crystal, space group, lab value, method, remark, result
CrC6O6, Pnma, "a = 11.769, b = 11.092, c = 6.332 Å (diffraction, on the paper's own axes)", revPBE, it relaxed far from the starting structure, cell length a 14.012 Å; b 12.984 Å; c lattice constant 7.499 Å
CsBi3Se5, Pnma, -, HSE06+D3, -, E_f -0.65 eV/atom
alpha-FeP4, -, FeP4 (C2221): volume = 14.13 Å³/atom (diffraction), OFR2, -, mean atomic volume 14.3 Å³/atom
CuB2O4, I-42d, optical gap = 3.8 eV (onset of charge-transfer absorption; weaker crystal-field absorption at 1.35-2.5 eV), r²SCAN+D4, -, calculated minimum vertical gap between the valence and conduction bands 1.45 eV